DFT results

crystal  space group  case  method  remark  result  observed
Au2In2MgSr  P-3m1, no. 164  -  HSEsol+SOC  -  mean density of states in a window of roughly ±0.2 eV centred on E_F 0.336 states/eV per atom  -
Al3BN2Sb2  P3m1  -  r²SCAN  -  mean density of states in a window of roughly ±0.2 eV centred on E_F 0.171 states/eV per atom  -
CHf2N2Zr  P3m1, no. 156  -  BLYP  -  mean density of states in a window of roughly ±0.2 eV centred on E_F 0.279 states/eV per atom  -
CaGa2Si2  P63/mmc, no. 194  -  HSE  doubtful  mean density of states in a window of roughly ±0.2 eV centred on E_F 0.298 states/eV per atom  -
AgLuPd2  P4/mmm, no. 123  at the lattice parameters of ScPd2Ag  LDA (VWN)  -  mean density of states in a window of roughly ±0.2 eV centred on E_F 0.445 states/eV per atom; average electron speed at the Fermi level 2.590 10⁵ m/s  -
Zr3Rh2PdAl3  P-62m  -  GGA-PBEsol  -  mean density of states in a window of roughly ±0.2 eV centred on E_F 0.511 states/eV per atom; Hill-averaged shear modulus G_H 49.16 GPa; E_VRH 133.4 GPa; C11 234.1 GPa; C12 102.5 GPa; C13 145.7 GPa  -
Sr2Au  I4/mcm  -  HISS  -  mean density of states in a window of roughly ±0.2 eV centred on E_F 0.661 states/eV per atom  -
PdPtRhZr  Pmmm, no. 47  -  HSEsol+SOC  -  mean density of states in a window of roughly ±0.2 eV centred on E_F 0.584 states/eV per atom; average electron speed at the Fermi level 4.107 10⁵ m/s  -
CGe4Sn  I-4m2, no. 119  -  SOGGA  -  mean density of states in a window of roughly ±0.2 eV centred on E_F 0.257 states/eV per atom  -
Al2Cu  I41/amd, no. 141  -  GGA-PBEsol  -  mean density of states in a window of roughly ±0.2 eV centred on E_F 0.332 states/eV per atom; total energy with respect to the I4/mcm structure 73.34 meV atom⁻¹  -
ZnSe  Fm-3m  -  GGA-PBEsol  -  mean density of states in a window of roughly ±0.2 eV centred on E_F 0.346 states/eV per atom; average electron speed at the Fermi level 5.024 10⁵ m/s; Hill-averaged shear modulus G_H 38.27 GPa; E_VRH 99.66 GPa; energy relative to wurtzite 252.2 meV atom⁻¹; ν_H 0.302  ZnSe (F-43m): shear modulus 29.1 GPa, Poisson's ratio 0.28 (polycrystal, CVD); ZnSe (cubic, F-43m): Young's modulus 67.2 GPa
SrPtGe3  I4mm  +2.4% uniaxial strain along [001]  WC  -  mean density of states in a window of roughly ±0.2 eV centred on E_F 0.324 states/eV per atom; E_strain 3.060 meV atom⁻¹; uniaxial stress (tension positive) 2.067 GPa  -